crystal & symmetry & case & method & remark & result & expt. \\
\hline
Au$_2$AgIn & Pmm2 & +3.6% [001]/[100] shear strain & PET-OMat-S (machine-learned potential) & - & strain energy 2.111 meV atom⁻¹; σ$_{shear}$ 0.982 GPa & - \\
CdZnS$_2$ & Cm & - & PBEsol & - & unit-cell edge length a 13.08 Å; cell length b 3.927 Å; c 6.888 Å; crystal density 4.608 g/cm³; average distance from each atom to its closest neighbor 2.370 Å; conventional unit cell angle β 99.64 deg & - \\
KLiPbN$_2$ & P-4m2 & - & HSE06 & - & calculated E$_g$^dir 0.949 eV & - \\
Pb2Au3Sb3O8 & R32 & - & WC & doubtful: it includes the strain energy of another functional's geometry & heat of formation -0.6 eV per atom & - \\
Sb & Im-3m & - & r²SCAN & - & compression modulus 64 GPa & Sb (R-3m): bulk modulus 39.7 GPa (298 K, high-pressure X-ray diffraction) \\
HfGe2Si3N8 & C2 & - & HSE06@PBE & - & calculated E$_g$^dir 3.472 eV & - \\
Sn$_6$BiAs$_3$ & R-3m & - & PBEsol & - & crystal density 6.034 g/cm³; average distance from each atom to its closest neighbor 2.911 Å; unit-cell edge length a 9.821 Å; c 11.33 Å; mean Bi-site bond distance (CN = 6) 3.135 Å & - \\
PBr3 & P63 & +1% biaxial strain in the (0001) plane, other dimensions held & PBE0 & - & calculated bandgap 4.8 eV & - \\
Si5C & I-4m2 & - & PBEsol & - & mean density of states in a window of roughly ±0.2 eV centred on E$_F$ 0.066 states/eV per atom & - \\
Ta$_2$NbRu$_3$ & P4/mmm & biaxially strained by -2% in the (001) plane & PBE & - & mean density of states in a window of roughly ±0.2 eV centred on E$_F$ 0.847 states/eV per atom; strain energy 14.46 meV atom⁻¹; average in-plane stress (σ$_{xx}$ + σ$_{yy}$)/2 (tensile > 0) -6.505 GPa & - \\
TaNbS$_5$ & Amm2 & - & vdW-DF-cx & - & mean density of states in a window of roughly ±0.2 eV centred on E$_F$ 0.576 states/eV per atom & - \\
InNaO & P-42m & - & PBEsol & - & mean atomic volume 21 Å³ per atom & - \\